{"formula": "chalcopyrite copper indium diselenide", "case": "(110) facet, slab thickness = 8.3 Å", "xc": "PBEsol", "theoretical smallest direct gap [eV]": 0.579, "measured": "bulk CuInSe2 (I-42d): band gap 1.0 eV"}
{"formula": "Sc2AlN3", "sg": "Cmc21", "xc": "PW91", "theoretical smallest direct gap [eV]": 0.778}
{"formula": "BiSbTe3", "sg": "Cm", "case": "nanosheet, 2-layer slab", "xc": "LDA", "theoretical smallest direct gap [eV]": 0.313}
{"formula": "MgHf2O5", "sg": "Cmcm", "case": "(001) surface, 10.5 Å film", "xc": "PBE", "theoretical smallest direct gap [eV]": 3.792}
{"formula": "SrCd2As2", "sg": "P-3m1", "case": "(10-11) facet, slab thickness = 3.4 Å", "xc": "HSE06@PBE", "theoretical smallest direct gap [eV]": 1.382}
{"formula": "WSSe", "sg": "P-3m1", "case": "sheet, 4 layers", "xc": "LDA", "theoretical smallest direct gap [eV]": 1.231, "measured": "WSSe (alloy, P63/mmc): optical gap 1.77 eV (1 layer, micro-photoluminescence peak)"}
{"formula": "Sn3S4Se2", "sg": "C2/m", "case": "nanosheet, 1-layer slab", "xc": "HSE06@PBE", "theoretical smallest direct gap [eV]": 1.658}
{"formula": "InGaO3", "sg": "R-3", "xc": "HSE06@PBE", "theoretical smallest direct gap [eV]": 3.219, "measured": "InGaO3 (β-Ga2O3 type, C2/m): band gap 3.3 eV (approximate)"}
{"formula": "GaAlNP", "sg": "P3m1", "case": "(11-20) facet, slab thickness = 8.6 Å", "xc": "PBEsol", "theoretical smallest direct gap [eV]": 1.069}
{"formula": "GeSc2Te4", "sg": "I-4m2", "case": "(100) facet, slab thickness = 5.9 Å", "xc": "HSE03", "theoretical smallest direct gap [eV]": 1.621}
{"formula": "α-germanium telluride", "xc": "HSE06@PBE", "theoretical smallest direct gap [eV]": 1.036}
{"formula": "hexagonal La2O3", "sg": "P-3m1", "case": "(10-11) surface, 8.9 Å film", "xc": "HSE06@PBE", "theoretical smallest direct gap [eV]": 2.510, "measured": "La2O3 (C-form, Ia-3): optical gap 5.6 eV (film, onset of strong absorption, UV absorption edge)"}
{"formula": "PbSnSSe", "sg": "R3m", "case": "(11-20) facet, slab thickness = 6.3 Å", "xc": "HSE06@PBE", "theoretical smallest direct gap [eV]": 1.068}
{"formula": "ordered GaP0.5As0.5", "sg": "Pmc21", "case": "(110) facet, slab thickness = 6.9 Å", "xc": "GLLB-SC", "theoretical smallest direct gap [eV]": 2.264, "measured": "GaP0.5As0.5 (alloy, F-43m): smallest direct gap 2.04 eV (polycrystal, 1e+17 carriers per cm³, 300 K, electroreflectance)"}
{"formula": "ordered SnS0.5Se1.5", "sg": "P21/m", "xc": "PBE0@PBE", "theoretical smallest direct gap [eV]": 2.036}
{"formula": "CdTe (cadmium telluride)", "case": "thin film exposing the (110) face, with a thickness of about 9 Å", "xc": "PBEsol+D3(BJ)", "theoretical smallest direct gap [eV]": 1.390}
{"formula": "ordered Hg0.4Zn0.6S", "sg": "R3m", "xc": "rev-vdW-DF2", "theoretical smallest direct gap [eV]": 0.308}
{"formula": "HfSSe", "sg": "P3m1", "xc": "HSE06", "theoretical smallest direct gap [eV]": 2.381}
{"formula": "ordered InSe0.5S0.5", "sg": "P-3m1", "xc": "HSE06@PBE", "theoretical smallest direct gap [eV]": 1.237}
{"formula": "InAl2P3", "sg": "P3m1", "case": "(11-20) facet, slab thickness = 7.9 Å", "xc": "HSEsol", "theoretical smallest direct gap [eV]": 2.247}
{"formula": "CdI2-type tin diselenide", "case": "nanosheet, 3-layer slab", "xc": "LDA (VWN)", "theoretical smallest direct gap [eV]": 0.787, "measured": "bulk SnSe2 (P-3m1): smallest direct gap 1.62 eV (optical measurement)"}
{"formula": "orthorhombic zinc silicon nitride", "sg": "Pna21", "case": "(100) facet, slab thickness = 7.9 Å", "xc": "HSE06@PBE", "theoretical smallest direct gap [eV]": 3.447}
{"formula": "Al2Si2O7", "sg": "C2/c", "case": "(001) facet, slab thickness = 4.4 Å", "xc": "optB88-vdW", "theoretical smallest direct gap [eV]": 3.838}
{"formula": "geikielite (magnesium titanate)", "case": "(11-20) facet, slab thickness = 10.1 Å", "xc": "PBE", "theoretical smallest direct gap [eV]": 2.952, "measured": "bulk MgTiO3 (geikielite, R-3): band gap 3.7 eV"}
{"formula": "monoclinic yttria", "case": "(100) facet, slab thickness = 18.2 Å", "xc": "r²SCAN", "theoretical smallest direct gap [eV]": 4.174, "measured": "bulk Y2O3 (Ia-3): band gap 5.6 eV (approximate)"}
{"formula": "ZnGeCl6", "sg": "C2", "xc": "HSE06@PBE", "theoretical smallest direct gap [eV]": 3.874}
{"formula": "Rb2NiF6 (rubidium hexafluoronickelate(IV))", "sg": "Fm-3m", "xc": "PBE", "theoretical smallest direct gap [eV]": 1.871}
{"formula": "SnSSe", "sg": "P21/m", "xc": "HSE06@PBE", "theoretical smallest direct gap [eV]": 1.534}
{"formula": "LiAgF4", "sg": "P21/c", "case": "(001) surface, 8.1 Å film", "xc": "HSE06@PBE", "theoretical smallest direct gap [eV]": 3.261}
{"formula": "ordered Hg0.5Zn0.5Se", "sg": "P3m1", "xc": "HSE03", "theoretical smallest direct gap [eV]": 0.649}
{"formula": "Si2CGe", "sg": "P3m1", "case": "(11-20) surface, 6.9 Å film", "xc": "optB88-vdW", "remark": "doubtful: the gap is so narrow that the bands may be crossed or inverted", "theoretical smallest direct gap [eV]": 0.482}
{"formula": "InGaSeTe", "sg": "P3m1", "xc": "HSE06", "theoretical smallest direct gap [eV]": 0.839}